crystal, space group, system, theory, remark, result, lab value
YGe2SbTe5, P3m1, -0.75% biaxial strain in the (0001) plane, HSE06@PBE, -, calculated band gap Eg 0.8 eV, -
TiSSe, -, two-dimensional (2D) nanosheet, PBE, -, unit-cell parameter a 3.477 angstrom; average nearest-neighbor distance ⟨dNN⟩ 2.469 angstrom; thickness between the outermost atoms 2.963 angstrom, -
caesium lead iodide, Pm-3m, on the lattice of CsPbBr3, GW (G0W0 from LDA), -, calculated band gap Eg 1.0 eV, -
IrCo2Ni, Pmmm, +2.4% shear strain between [010] and [001], MACE-MPA-0 (machine-learned potential), not the ground state, strain-induced change in total energy 3.396 meV/atom; shearing stress 3.767 GPa, -
ferrous selenide, P4/nmm, on the lattice of FeTe, r2SCAN+rVV10, -, DOS within ~0.2 eV of EF 0.704 states/eV per atom; mean Fermi velocity ⟨vF⟩ 2.560 10⁵ m/s, -
Ag3Au3Sb2, R3m, at 8 GPa, PET-OMat-S (machine-learned potential), -, volume per atom 19 Å3/atom, -
CdZnSSe, R3m, on the lattice of HgZnSSe, HSE06@PBE, -, calculated Eg (direct) 1.884 eV, "Cd0.5Zn0.5S0.5Se0.5 (wurtzite, P63mc): band gap = 2.43 eV (film, 300 K, optical transmission)"
LaZn2, P6/mmm, +1.5% shear strain between [1-100] and [0001], WC, -, DOS within ~0.2 eV of EF 0.825 states/eV per atom; mean Fermi velocity ⟨vF⟩ 4.029 10⁵ m/s, -
MnNi3, P4/mmm, +0.8% uniaxial strain along [001], MEAM (force field), -, volume per atom 11 Å3/atom, unstrained MnNi3 (Pm-3m): volume = 11.60 Å³/atom (diffraction)
Hg3Zn2Se2Te3, R3m, -, PET-OMAD-S (machine-learned potential), -, lowest q = 0 optical phonon frequency ν_opt (minus sign if imaginary) 15.19 1/cm, -
ordered K0.5Na0.5Cl, P-3m1, -0.75% biaxial strain in the (0001) plane, TASK, -, CBM effective mass 0.49 m_e, -
ZnGeAl, P4mm, -, r2SCAN, -, DOS within ~0.2 eV of EF 0.373 states/eV per atom; mean Fermi velocity ⟨vF⟩ 11.29 10⁵ m/s, -